Simulation summary

- Ga₃Al₂As₂Sb₃ (I4̄m2, tetragonal): DFT (PBEsol) Hill shear modulus 33.55 GPa, Hill-averaged Young's modulus 84.54 GPa, c11 110.5 GPa, c12 23.10 GPa, c13 43.04 GPa
- CoCu₃Al₄ (P4/mmm, tetragonal): DFT (PBEsol) DOS within ~0.4 eV of EF 0.304 states/eV per atom, spin polarisation near the Fermi level -6.53 %, maximum local spin moment 0.433 μB
- ordered Ta₂.₅Nb₀.₅Rh (P4̄m2, tetragonal), Ti-on-Nb substitution, 1/4 substitution: r2SCAN meta-GGA DOS within ~0.4 eV of EF 0.600 states/eV per atom
- Sr2Sb (I4/mmm), (100) surface, 12.4 Å film: DFT-LDA work function Φ 2.8 eV
- Ca₂MgPt₄Si₃ (P4̄m2, tetragonal), neutral Si-site vacancy (5-fold site), 30-atom cell, chemical potentials of the pure elements: MS-B86bl defect formation enthalpy ΔHf 2.1 eV
- Bi2SSeI2 (Pm), sheet, 1 layer: rVV10 mh* (harmonic average over directions) 0.966 m_0
- Li₂HfTiRh₂Pb₂ (P4̄m2, tetragonal): DFT (PBEsol) median energy of optical transitions 2.626 eV, mixing enthalpy with respect to F4̄3m LiHfRhPb and F4̄3m LiTiRhPb 2.522 meV/atom
- HfGeSi₂O₈ (Immm, orthorhombic), neutral O-site vacancy (next to 1 Ge, 1 Hf and 1 Si), 36-atom cell, chemical potentials of the pure elements: TM (remark: doubtful: it includes the strain energy of another functional's geometry) defect formation enthalpy ΔHf 4.4 eV
- Fe₂CoPd₉ (P4/mmm, tetragonal), Zn-on-Co substitution, 1/4 substitution: r2SCAN meta-GGA (remark: doubtful: the run may have ended in a false, metastable or unconverged electronic or spin state) DOS within ~0.4 eV of EF 0.759 states/eV per atom, spin polarisation near the Fermi level -41.36 %
- PtPd₃Sb (C2/m, monoclinic), Au-on-Pd substitution (next to 6 Pd, 1 Pt and 5 Sb), 1/18 substitution: BEEF-vdW (remark: doubtful: it includes the strain energy of another functional's geometry) ΔE_sub 0.6 eV
- Nb₂W₂S₅Se₃ (Cm, monoclinic), neutral Se-site vacancy (site 3 of 3), 24 atoms per supercell: rVV10 DOS within ~0.4 eV of EF 0.487 states/eV per atom
- In₅Al₂NP₆ (Cm, monoclinic): HLE16 (remark: doubtful) direction-averaged optical dielectric constant 8.191, directionally averaged long-wavelength refractive index 2.862
- ordered Ga₀.₄Al₀.₆N (I4/mmm, tetragonal), Zn-on-Al substitution (site 1 of 2), 1/15 substitution: HSE06 hybrid DFT (remark: doubtful) total magnetization of the cell 0.500 μB, maximum local spin moment 0.075 μB
- IrAsTe (Pca21), (010) surface, 18.5 Å film: r2SCAN meta-GGA valence band maximum below the vacuum level 5.1 eV
- ordered Ag₈Si₀.₅Ge₀.₅ (C2/m, monoclinic): PET-OMat-S (machine-learned potential) bulk elastic modulus 87 GPa
- barium nickelate (BaNiO₃) (P6₃mc, hexagonal), Zr-on-Ba substitution, 1/6 substitution: HSE12 calculated widest band gap in the vicinity of the Fermi level 2.403 eV, calculated E_LUMO − E_HOMO 0.369 eV, total magnetization of the cell 2 μB, maximum local spin moment 0.876 μB
- Mg₄Ag₅Sn (P4/mmm, tetragonal), (110) facet, d_slab = 9.6 Å: PET-MAD-S 1.6 (machine-learned potential) γ_surf 0.8 J m-2
- orthorhombic calcium zirconate, As-on-O substitution (4-fold site), 1/24 substitution: DFT (PBEsol) a-axis length 5.707 Å, cell length b 8.337 Å, unit cell dimension c 5.605 Å, mean dopant-site bond length (CN = 4) 2.661 Å, relative variation of the volume per atom 4.531 %
- Mo2SSe2Te (C2/m), sheet, 2 layers: DFT-LDA electron affinity (EA) 4.8 eV
- Y₄SnTe₄ (C2/m, monoclinic), (010) facet, d_slab = 8.6 Å: DFT (PBEsol) valence band maximum below the vacuum level 4.2 eV
- BaRhIrSn₂ (P4/nmm, tetragonal): HISS DOS within ~0.4 eV of EF 0.478 states/eV per atom
- Sc₄RhCu₂Ga (R3̄m, rhombohedral): SG4 DOS within ~0.2 eV of EF 0.653 states/eV per atom
- Rb₂TaSCl₅ (I4mm, tetragonal): HISS calculated widest band gap in the vicinity of the Fermi level 3.991 eV, calculated E_LUMO − E_HOMO 3.991 eV
- Ir8Rh (I4/mmm), (100) surface, 4.1 Å film: HISS calculated band gap Eg 0.0 eV
- WPd₄, film with its surfaces parallel to the (001) planes, roughly 8 Å in thickness, outermost Pd sites occupied by Ni: DFT (PBEsol) DOS within ~0.2 eV of EF 1.023 states/eV per atom
- Mg₃Nb₆O₁₁ (P3̄m1, trigonal), W-on-Nb substitution, 1/12 substitution: vdW-DF-cx (remark: doubtful: it includes the strain energy of another functional's geometry) ΔE_sub 1.6 eV
- YRu₂GeSi, film with its surfaces parallel to the (100) planes, roughly 8 Å in thickness, outermost Ru sites occupied by Fe: PBEsol+DMFT maximum long-time d-shell magnetic moment in the paramagnetic phase 1.992 μB, largest instantaneous d-shell moment m_inst 2.345 μB
- MgCuS₂ (P3m1, trigonal), (112̄0) facet, d_slab = 3.8 Å: r2SCAN meta-GGA DOS within ~0.2 eV of EF 0.696 states/eV per atom
- Pt₃In (C2/m, monoclinic): r2SCAN meta-GGA a-axis length 5.783 Å, cell length b 5.783 Å, unit cell dimension c 8.296 Å
- Ni₇Al (I4/mmm, tetragonal): EAM (force field) c44 126.2 GPa, ν (Hill average) 0.317, longitudinal sound speed in the polycrystalline material 5.759 km/s, S-wave velocity of the polycrystalline material 2.979 km/s, elastic Debye temperature θD 447.1 K
- SrMg₂CrN₄ (Pmn2₁, orthorhombic): r2SCAN+rVV10 (remark: doubtful) conduction-band effective mass 2.50 m_0
- LaTaN2O (Pmc21), neutral Ta vacancy, 40-atom cell: HSE06 hybrid DFT (remark: doubtful: the moment doesn't fit the electron count, so bands are partly filled on this k-mesh) calculated widest band gap in the vicinity of the Fermi level 0.522 eV, calculated E_LUMO − E_HOMO 0.000 eV, total magnetization of the cell 4 μB, maximum local spin moment 1.014 μB; vs experiment: undoped LaTaN2O (monoclinic perovskite, C2/m): band gap = 1.95 eV (powder, UV-vis diffuse reflectance)